Calculations on Mg₃Se₂Te₄Zn₃ [P3m1] with hybrid DFT (HSE06) yield a calculated smallest direct gap of 2.273 eV. With rSCAN, we obtain for CK₂P₂ [I4/mmm] a calculated smallest direct gap of 1.991 eV. With DD-RSH-CAM, we obtain for F₄HLi₅ [R-3m] ((0001) in-plane biaxial strain of +4.5%) (remark: doubtful: the k-mesh, or the interpolation on it, may be too coarse) a calculated smallest direct gap of 9.530 eV. Calculations on ordered Ga₀.₅Al₁.₅BN₃ [P3m1] with DFT (r2SCAN) yield a calculated smallest direct gap of 4.056 eV. With PBE0-1/3, we obtain for GaLiS₂ [I-42d] a calculated smallest direct gap of 5.615 eV. Experiment gives GaLiS2 (orthorhombic Pna21) a band gap of 4.15 eV (single crystal, optical absorption). Calculations on Br₂ClRb₃ [P-3m1] with HSEsol+SOC yield a calculated smallest direct gap of 5.340 eV, a shear modulus (Hill average) of 7.61 GPa, a Young's modulus (Hill average) of 19.53 GPa, an elastic constant C11 of 24.66 GPa, an elastic constant C12 of 8.41 GPa and an elastic constant C13 of 12.04 GPa. With hybrid DFT (HSE06), we obtain for ordered In₀.₂Ga₀.₂Al₀.₆Sb [R3m] ((0001) in-plane biaxial strain of +3%) a calculated smallest direct gap of 0.470 eV. Calculations on Ca₂CdPSb [Cmc2₁] (+1% uniaxial strain parallel to [100]) with hybrid DFT (HSE06) yield a calculated smallest direct gap of 1.427 eV. With hybrid DFT (HSE06), we obtain for ordered Si₀.₅Ge₀.₅ [P-6m2] ((10-10) in-plane biaxial strain of +0.75%) a calculated smallest direct gap of 1.423 eV, an energy relative to the unstrained cell of 1.430 meV/atom and a mean in-plane stress, positive in tension of 1.496 GPa. Calculations on Ba2ZrPbO6 [P4/mmm] with hybrid DFT (HSE06) yield a calculated smallest direct gap of 2.166 eV. With HSE03, we obtain for ordered Na₂Li₂Hf₀.₅Ti₀.₅O₄ [P-1] a calculated smallest direct gap of 4.229 eV. Calculations on C12H16NiO2S8 [P-1] with r2SCAN+D3(BJ) yield a calculated smallest direct gap of 0.601 eV. Calculations on La₃LuO₉Sc₂ [P3m1] ((0001) in-plane biaxial strain of -1%) with hybrid DFT (HSE06) yield a calculated smallest direct gap of 4.501 eV, an energy relative to the unstrained cell of 2.420 meV/atom and a mean in-plane stress, positive in tension of -2.678 GPa. With HSE06+D3, we obtain for C4H5N3Se [P-1] (at 3 GPa) a calculated smallest direct gap of 4.387 eV. With RS-DDH, we obtain for O₆P₄S [P2₁/c] (1 GPa) a calculated smallest direct gap of 5.676 eV. With M06-SX, we obtain for Sr2Ta2O7 [Cmc21] (+3% biaxial strain in the (001) plane) a calculated smallest direct gap of 4.816 eV. Measurements on unstrained Sr2Ta2O7 (Cmcm) find a band gap of 4.6 eV (powder). With hybrid DFT (HSE06), we obtain for C₆H₁₂O₆Re₂S₂ [P-1] (2 GPa) a calculated smallest direct gap of 3.164 eV. With DSH, we obtain for H₆Rb₃Rh [Fm-3m] a calculated smallest direct gap of 6.129 eV. Calculations on As4Se2S3 [C2/c] (-3.6% uniaxial strain along [100]) with revPBE0 yield a calculated smallest direct gap of 2.107 eV and a median energy of the optical transitions of 5.491 eV. Calculations on Al₈C₂OS₇ [Cm] ((010) in-plane biaxial strain of -0.75%) with hybrid DFT (HSE06) yield a calculated smallest direct gap of 3.179 eV, an energy relative to the unstrained cell of 0.818 meV/atom and a mean in-plane stress, positive in tension of -0.862 GPa. Calculations on Al₆SSe₅ [P3m1] ((0001)-plane biaxial strain: +3%, cell clamped out of plane) with HSE06+D3 yield a calculated smallest direct gap of 2.520 eV, a hole mass (harmonic mean over directions) of 0.642 m_e, an energy relative to the unstrained cell of 15.89 meV/atom and a mean in-plane stress, positive in tension of 3.328 GPa. Calculations on Mg2SnS4 [I-42m] with TASK yield a calculated smallest direct gap of 3.939 eV. Experiment gives Mg2SnS4 (orthorhombic, Pnma) a band gap of 2.05 eV (approximate). With hybrid DFT (HSE06), we obtain for Mg3InN3 [P63/mmc] a calculated smallest direct gap of 1.019 eV and a hole mass (harmonic mean over directions) of 0.874 m_e. Calculations on As₃Be₄Cs [P4/mmm] (+3% uniaxial strain parallel to [001]) with hybrid DFT (HSE06) yield a calculated smallest direct gap of 1.393 eV, a hole mass (harmonic mean over directions) of 0.275 m_e, an energy relative to the unstrained cell of 3.591 meV/atom and a uniaxial stress, positive in tension of 2.040 GPa. Calculations on Be₂Cd₃Se₅ [Imm2] with hybrid DFT (HSE06) yield a calculated smallest direct gap of 2.204 eV. With HSE12, we obtain for P₄Ru [C222₁] a calculated smallest direct gap of 2.182 eV and a hole mass (harmonic mean over directions) of 0.391 m_e. As measured, P4Ru (r, CdP4 type, P21/c) has a band gap of 0.38 eV (powder, 300 to 500 K, thermal gap, twice the resistivity activation energy, resistivity vs temperature). Calculations on ordered Ga₀.₇₅Al₀.₂₅P₀.₂₅As₀.₇₅ [Pmm2] with DFT (PBEsol) yield a calculated smallest direct gap of 0.952 eV. With rev-vdW-DF2, we obtain for Al₂Ca₂Te₅ [P-3m1] ((0001) in-plane biaxial strain of -1.6%) a calculated smallest direct gap of 0.408 eV. With DFT (LDA), we obtain for β-SeSn [Cmcm] ((001) in-plane biaxial strain of +1.5%) (remark: doubtful: the gap is so narrow that the bands may be crossed or inverted) a calculated smallest direct gap of 0.277 eV. Experiment gives unstrained SeSn (orthorhombic layered Pmcn, Pnma) a smallest direct gap of 1.05 eV (300 K, polarised white-light reflection/transmission). With hybrid DFT (HSE06), we obtain for ordered inverse spinel O₄TiZn₂ a calculated smallest direct gap of 4.121 eV. When O4TiZn2 (cubic inverse spinel, Fd-3m) is measured, the optical gap is 3.44 eV (direct Tauc plot, phase assigned within multiphase powder, diffuse reflectance Tauc plot). Calculations on MgZn4O5 [Immm] (+2% biaxial strain in the (001) plane, other dimensions held) with LAK yield a calculated smallest direct gap of 2.035 eV. In the lab, Zn0.8Mg0.2O (alloy, Fm-3m) shows a smallest direct gap of 4.73 eV (film, abstract says band gap). With TASK, we obtain for K2SnAs2 [Ibam] (+1.6% uniaxial strain along [010]) a calculated smallest direct gap of 2.033 eV.